{"formula": "Ti3P-type Nb₃Si(1 1 0) surface", "xc": "r2SCAN meta-GGA", "work function [eV]": 3.66}
{"formula": "Pt₁₁SeS₂₄", "sg": "R-3", "case": "nonmagnetic calculation", "xc": "rev-vdW-DF2", "volume [Å³ per atom]": 18.5}
{"formula": "intermetallic Sc₆Fe₂In", "sg": "Immm", "xc": "r2SCAN meta-GGA", "net moment [μB per atom]": 0.15}
{"formula": "CuIn₂PS₂", "sg": "I-4m2", "xc": "r2SCAN meta-GGA", "mean electron mass [electron masses]": 0.09}
{"formula": "Zn₂Sn₂As₃P", "sg": "C2", "xc": "r2SCAN meta-GGA", "bulk modulus [GPa]": 65}
{"formula": "olivine Cd₂GeO₄", "xc": "r2SCAN, quasi-harmonic to first order", "mean linear thermal expansion at 300 K by r2SCAN [10⁻⁶/K]": 7.9, "mean linear thermal expansion from 300 to 1000 K by r2SCAN [10⁻⁶/K]": 9.0, "mean Grüneisen parameter at 300 K by r2SCAN": 1.11, "thermal pressure coefficient at 300 K by r2SCAN [MPa/K]": 2.64}
{"formula": "intermetallic Ta₄V₉(11-20) surface", "sg": "R-3m", "xc": "r2SCAN meta-GGA", "surface energy [J/m²]": 2.66}
{"formula": "AlSi₂₈C₃", "sg": "I-43m", "xc": "r2SCAN meta-GGA", "net moment [μB per atom]": 0.00}
{"formula": "γ-Ca₂SiO₄", "case": "Naᵢ", "xc": "r2SCAN meta-GGA", "remark": "may include the filling of a band", "binding energy of one added Na atom [eV]": -2.48, "voltage for one added Na atom [V]": -2.48}
{"formula": "face-centered cubic Li(2 1 0) surface", "xc": "r2SCAN meta-GGA", "surface energy [J/m²]": 0.53}
{"formula": "calcium iridium niobium oxide Ca₇Ir₁₆NbO₄₈", "sg": "C2/m", "xc": "r2SCAN meta-GGA", "bulk modulus [GPa]": 123}
{"formula": "intermetallic TaNb₆Ga(1 0 0) surface", "sg": "Pm-3", "xc": "r2SCAN meta-GGA", "surface energy [J/m²]": 2.36}
{"formula": "BiAuO2", "sg": "P63/mmc", "case": "(21-30) surface", "xc": "r2SCAN meta-GGA", "remark": "perhaps lowered by a distortion", "surface energy [J/m²]": 0.14}
{"formula": "intermetallic YPd₃Ga₂", "sg": "P6/mmm", "case": "V_Ga×", "xc": "r2SCAN meta-GGA", "change of the net moment by a vacancy [μB]": 0.00}
{"formula": "intermetallic Mg₂Zn₇(01-18) surface", "sg": "R-3m", "xc": "r2SCAN meta-GGA", "remark": "perhaps lowered by a distortion", "surface energy [J/m²]": 0.89}
{"formula": "Ba₅Si₈O₂₁", "sg": "C2/c", "xc": "r2SCAN meta-GGA", "density [g/cm³]": 3.88, "energy above competing phases [meV/atom]": 4, "cohesive energy [eV/atom]": 6.34, "observed": "Ba5Si8O21 (C2/c): density 3.93 g/cm³ (Eu-doped)"}
{"formula": "copper cadmium tin sulfide Cu₂CdSn₃S₈", "sg": "R-3m", "xc": "r2SCAN meta-GGA", "energy of formation [eV per atom]": -0.53}
{"formula": "pyrochlore Dy₂Sn₂O₇", "xc": "r2SCAN meta-GGA", "energy of formation [eV per atom]": -2.87, "observed": "formation enthalpy -3072 kJ/mol (drop solution calorimetry with the oxides' enthalpies)"}
{"formula": "nickel boride Ni₇B₃", "sg": "P6₃mc", "case": "(11-20) facet, nonmagnetic calculation", "xc": "r2SCAN meta-GGA", "surface energy [J/m²]": 2.53}
{"formula": "intermetallic TiV₃", "sg": "P4/nmm", "xc": "r2SCAN meta-GGA", "volume [Å³ per atom]": 14.7}
{"formula": "LaAlTeO₆(10-11) surface", "sg": "P-31c", "xc": "r2SCAN meta-GGA", "remark": "may be polar", "surface energy [J/m²]": 1.36}
{"formula": "intermetallic TiAuAl", "sg": "P6₃/mmc", "xc": "r2SCAN meta-GGA", "density [g/cm³]": 9.19, "energy above competing phases [meV/atom]": -34, "cohesive energy [eV/atom]": 4.44, "states at Fermi level [per eV per atom]": 0.57}
{"formula": "L10 PtZn", "sg": "P4/mmm", "xc": "r2SCAN+rVV10", "shear modulus [GPa]": 76, "Young's modulus [GPa]": 203}
{"formula": "NaNb3O8", "sg": "Pmmn", "xc": "r2SCAN meta-GGA", "depth of the self-trapped electron's level [eV]": 0.67, "electron self-trapping energy [eV]": 0.07, "depth of the level of an electron self-trapped on Nb [eV]": 0.67}